With DFT (r2SCAN), we obtain for the neutral C interstitial (Cᵢ) in monoclinic Co₃Ni₅ (space group P2/m, No. 10) (supercell of 32 atoms) an electronic DOS in a window of about ±0.4 eV centered on the Fermi energy of 0.899 states/eV per atom, a near-EF spin polarization of -67.29 %, a M_tot per cell of 34.48 μB and a largest local magnetic moment (spin contribution) of 1.998 μB.
With DFT (PBEsol), we obtain for the (100) surface of BaIrNiAs2 (space group I-4m2) (6.0 Å film) a workfunction of 3.5 eV.
Calculations on a N dopant on a C site (NC) (site 2 of 3) in monoclinic Ti₆C₅F (space group C2/m, No. 12) (1 of 20 replaced) with DFT (PBEsol) yield an electronic DOS in a window of about ±0.4 eV centered on the Fermi energy of 0.323 states/eV per atom.
Calculations on Zn substituting for Ga in perovskite YGaO3 (space group Pnma) (1 in 8) with r²SCAN0 yield a calculated widest band gap in the vicinity of the Fermi level of 5.082 eV, a calculated highest occupied to lowest unoccupied eigenvalue gap of 1.647 eV, a M_tot per cell of 1 μB and a largest local magnetic moment (spin contribution) of 0.212 μB.
With r²SCAN+D4, we obtain for 12H-CdI₂ (space group P3̄m1, No. 164) (remark: doubtful: it includes the strain energy of another functional's geometry) a formation enthalpy of -0.9 eV per atom. Experiment gives CdI2 (hexagonal) a formation enthalpy of -0.7024 eV/atom (298 K).
Calculations on orthorhombic Pd₅Ni₄ (space group Immm, No. 71) with MACE-MPA-0 (machine-learned potential) yield a polycrystalline shear modulus in the Voigt-Reuss-Hill approximation of 66.68 GPa, an isotropic Young's modulus in the Voigt–Reuss–Hill (VRH) scheme of 177.0 GPa and a VRH Poisson's ratio of 0.327.
Calculations on a neutral Ba antisite on the Mg site (BaMg) in tetragonal BaMg₂AuZn (space group I4mm, No. 107) (supercell of 25 atoms) with HISS yield an electronic DOS in a window of about ±0.4 eV centered on the Fermi energy of 0.547 states/eV per atom.
Calculations on a (110) film of Ca5Zn4Ge (about 10 Å thick (on the ordered crystal's own axes)) with mBEEF yield an electronic DOS in a window of about ±0.2 eV centered on the Fermi energy of 0.708 states/eV per atom.
Calculations on the (110) surface plane of tetragonal IrNi₃ (space group P4/mmm, No. 123) (9.2 Å thick layer) with hybrid DFT (HSE06) (remark: doubtful: the cells may be in different spin or electronic states, so their differences needn't come from the stated change) yield a net magnetic moment μ of 1.0 μB/atom.
With DFT (r2SCAN), we obtain for a neutral Pd antisite on the Au site (PdAu) (next to 4 Al, 8 Au and 1 Pd) in monoclinic PdAu₃Al (space group C2/m, No. 12) (supercell of 30 atoms) an average nearest-neighbor outward relaxation at the defect site of -0.026 Å and a maximum displacement of a host atom from its unrelaxed position of 0.057 Å.
With r²SCAN+D3(BJ)-ATM+SOC, we obtain for the (110) surface plane of tetragonal TiNbMoAl (space group P4mm, No. 99) (4.6 Å thick layer) a specific surface energy of 2.5 J/m2.
Calculations on a neutral Hf vacancy (site 3 of 3) in Hf3ZrS6Se2 (space group Pm) (24-atom cell, from the pure elements) with r²SCAN+D3(BJ) yield an E_f of 7.3 eV.
With HISS+SOC, we obtain for the (100) surface plane of tetragonal PbClI (space group P4/nmm, No. 129) (14.2 Å thick layer) a calculated smallest direct gap of 2.897 eV.
With hybrid DFT (HSE06), we obtain for orthorhombic MgV₂O₄ (space group Imma, No. 74) an electronic DOS in a window of about ±0.4 eV centered on the Fermi energy of 0.000 states/eV per atom and a largest local magnetic moment (spin contribution) of 1.687 μB. In the lab, MgV2O4 (tetragonally distorted spinel, I-4m2) shows an ordered moment of 0.47 μB (for V, neutron diffraction).
Calculations on BaScCuTe3 (space group P21/m) with hybrid DFT (HSE06) yield a mean atomic volume of 31 Å^3/atom.
With DFT (r2SCAN), we obtain for the (001) surface plane of orthorhombic Sr₃AgIn (space group Cmcm, No. 63) (11.3 Å thick layer) a specific surface energy of 0.5 J/m2.
With mBEEF, we obtain for RaPtBr6 (space group R-3m) a harmonic average of the effective mass of holes over crystal directions of 1.761 m_e.
Calculations on an As dopant on a P site (AsP) in monoclinic Cs₂PtP₂ (space group C2/c, No. 15) (1 of 12 replaced) with SOGGA11 (remark: doubtful: it includes the strain energy of another functional's geometry) yield an energy of substitution of 0.1 eV.
Calculations on tetragonal Ba₂La₄As₃N₂ (space group I4/mmm, No. 139) with PET-MAD-S 1.6 (machine-learned potential) yield a polycrystalline shear modulus in the Voigt-Reuss-Hill approximation of 24.63 GPa, an isotropic Young's modulus in the Voigt–Reuss–Hill (VRH) scheme of 65.34 GPa, a C11 of 103.6 GPa, a C12 of 71.82 GPa, a C13 of 31.64 GPa and a C33 of 96.30 GPa.
With hybrid DFT (HSE06), we obtain for a neutral As antisite on the In site (AsIn) (site 2 of 4) in orthorhombic In₇P₃As₄ (space group Imm2, No. 44) (28-site supercell, all Δμ = 0 relative to the elemental phases) (remark: doubtful: it includes the strain energy of another functional's geometry) an E_f of 2.2 eV.
Calculations on Nb2Ti3C5 (space group C2/m) with DFT (LDA) yield an electronic DOS in a window of about ±0.4 eV centered on the Fermi energy of 0.295 states/eV per atom.
With DFT (PBEsol), we obtain for monoclinic RhSbO₄ (space group P2₁/c, No. 14) a softest optical mode frequency at q = 0 (negative if unstable) of 118.8 cm^-1.
With DFT (LDA), we obtain for orthorhombic TlFeBr₄ (space group Pnna, No. 52) (remark: not the ground state) a net magnetic moment μ of 0.8 μB/atom.
With DFT (PBEsol), we obtain for O substituting for F (next to 1 Mg and 2 Mn) in MgMnF4 (space group P21/c) (1 in 24) a calculated highest occupied to lowest unoccupied eigenvalue gap of 0.582 eV.